Formula, Space group, System, Functional, Remark, Result, expt.
MnCo2Ge, "Fm-3m, No. 225", -, DFT (PBEsol), -, Debye temperature from elastic constants 502.5 K, -
Cd7S6Se, R3m, -, DFT-LDA, -, CBM effective mass 0.08 m0, -
ζ′-Au5Sn, -, -3% strain applied along the [1-100] axis, DFT (PBE), -, electronic density of states near the Fermi level (within about 0.2 eV) 0.276 states/eV per atom; strain energy 3.324 meV per atom; tension-positive uniaxial stress -2.247 GPa, -
Sr3AsCl3, "Pm-3m, No. 221", -, PBE+D3, doubtful: it includes the strain energy of another functional's geometry, formation enthalpy -2.12 eV per atom, -
β-bismuth monoiodide, "C2/m, No. 12", +1% biaxial strain parallel to (100), rev-vdW-DF2, -, mean atomic volume 41.0 Å^3/atom, unstrained BiI (C2/m): volume 39.78 Å³/atom (diffraction)
Bi3SbTe6, "R3m, No. 160", -0.8% biaxial strain parallel to (0001), PBE+D3(BJ), -, mean atomic volume 32.8 Å^3/atom, -
ordered Sc0.6Al0.4N, "Immm, No. 71", -, MACE-MPA-0 (machine-learned potential), -, VRH shear modulus G 137.3 GPa; VRH Young's modulus 340.5 GPa, -
MnFe, "Pm-3m, No. 221", -1.5% strain applied along the [111] axis, WC, -, electronic density of states near the Fermi level (within about 0.2 eV) 1.121 states/eV per atom; average Fermi velocity 3.086 10⁵ m/s; spin polarization near EF 54.93 %; largest atomic spin magnetic moment 1.610 μ_B, -
LaCo9P4, "I4/mcm, No. 140", -, DFT (PBE), -, largest atomic spin magnetic moment 1.160 μ_B, -
CaPbTi2O6, Pmm2, -, LAK, doubtful: it includes the strain energy of another functional's geometry, formation enthalpy -3.07 eV per atom, -
wurtzite GaP, P63mc, +1% uniaxial strain along [1-100], DFT (PBEsol), -, average lateral strain -0.213 %, -
Ba2FeAs2, Ibam, -, DFT (PBE), -, lattice parameter a 6.991 Å; b-axis length 13.56 Å; length of lattice vector c 6.338 Å, -